compound & space group & case & functional & remark & result & observed \\
\hline
chalcopyrite CuGaSe2 & I-42d & - & vdW-DF-C09 & - & mean atomic volume 22.3 Å³ per atom & volume = 21.76 Å³/atom (293 K, diffraction) \\
InGaSSe & P3m1 & neutral Se vacancy (next to 3 Ga), 32-atom cell, from the pure elements & PBE+D3 & doubtful: it includes the strain energy of another functional's geometry & formation energy 2.90 eV & - \\
orthorhombic TiMo$_2$RuN$_2$ & Imm2 & - & WC & - & mean density of states in a window of roughly ±0.4 eV centred on E$_F$ 0.571 states/eV per atom & - \\
monoclinic ordered Zr$_{0.5}$Ti$_{0.5}$Si$_2$ & Pm & - & DFT (PBEsol) & - & mean density of states in a window of roughly ±0.4 eV centred on E$_F$ 0.284 states/eV per atom & - \\
trigonal Al$_2$Cu & P$\bar{3}$m1 & Pd replacing Cu, 1 in every 9 substituted & r2SCAN meta-GGA & doubtful & mean density of states in a window of roughly ±0.4 eV centred on E$_F$ 0.232 states/eV per atom & - \\
RuPtO4 & Cmmm & - & MACE-MPA-0 (machine-learned potential) & - & enthalpy of formation -0.89 eV atom⁻¹ & - \\
ordered Hf$_{0.25}$Zr$_{0.75}$S$_{0.5}$SeTe$_{0.5}$ & - & two-dimensional structure & r2SCAN meta-GGA & - & electron affinity (EA) 4.97 eV & - \\
NbSnS2 & P63/mmc & neutral Sn-on-Nb antisite, 32-atom cell, from the pure elements & PET-MAD-S 1.6 (machine-learned potential) & - & formation energy 4.74 eV & - \\